DFT results

Formula	Space group	Case	experimental value	Method	Remark	Result
NiAs-type AlAs	P63/mmc	-	AlAs (F-43m): volume 22.67 Å³/atom (diffraction)	DFT (LDA)	-	atomic volume 17.7 A^3/atom
OZn	No. 186	+1% biaxial strain in the (11-20) plane	-	DFT-r2SCAN	-	minimum optical phonon frequency ω_min at the Γ point (imaginary modes negative) 30.43 1/cm
GeHfNZr	No. 187	-	-	LDA+SOC	-	theoretical electronic band gap 0.00 eV
Nb2RuCu	Fm-3m	-	-	r2SCAN+rVV10	-	average DOS within approximately ±0.2 eV of the Fermi level 1.202 states/eV per atom; mean magnitude of the group velocity on the Fermi surface 2.711 10⁵ m/s; ħω_p (directional average) 4.882 eV; (ρλ)_avg over directions 7.279 10⁻¹⁶ Ω m²
HfZrB4	Pmmm	-	-	DFT-PBEsol	-	enthalpy of formation -1.08 eV per atom
In4AlP3As2	R3m	-	-	PET-MAD-S 1.6 (machine-learned potential)	-	arithmetic mean of the Voigt and Reuss shear moduli 30.26 GPa; isotropic Young's modulus in the Voigt–Reuss–Hill (VRH) scheme 78.41 GPa; C11 109.5 GPa; C12 44.39 GPa; C13 35.86 GPa; C33 124.5 GPa
C₄Hf₃Nb	No. 221	-	-	DFT-HSE06	-	theoretical electronic band gap 0.00 eV
Cl₆CrMg	No. 148	-	-	DFT-r2SCAN	-	C13 23.22 GPa; C33 71.87 GPa; C44 22.54 GPa; max. atomic spin moment ms 2.470 μB; Voigt-Reuss-Hill Poisson ratio ν_VRH 0.246; polycrystalline longitudinal sound velocity 4.786 km/s
KSe₂Sm	No. 166	at 1.5 GPa	-	DFT-HSE06	-	magnetic moment per atom 1.25 μB/atom
F₂O₆P₂Te	No. 147	-	-	r2SCAN+D4	-	hole conductivity effective mass (directional harmonic mean) 2.845 m0
Ag₃Au₂La₄Zn₃	No. 42	-	-	MACE-MPA-0 (machine-learned potential)	doubtful: the cell and its end members may not have kept one structure	enthalpy of mixing ΔH_mix from the Pmm2 end members La₂AuAg₃ and La₂AuZn₃ -17.10 meV atom⁻¹
CaFeCoP2	I-4m2	on the lattice of BaFeCoP2	-	PBEsol+U+SOC	-	average DOS within approximately ±0.2 eV of the Fermi level 0.460 states/eV per atom